## tetragonal Sn3Cd5 (space group P4/mmm)
HSEsol results
volume: 23 Å³ per atom

## monoclinic PtMoHfS6 (space group Cm)
r2SCAN+rVV10 results
volume: 20 Å³ per atom

## hexagonal PdPt2La3Mg3 (space group P-62m), -1% (0001) biaxial strain
r²SCAN results
volume: 23 Å³ per atom

## antifluorite K2O
AM05 results
volume: 22 Å³ per atom
measured: volume 22.22 Å³/atom (diffraction)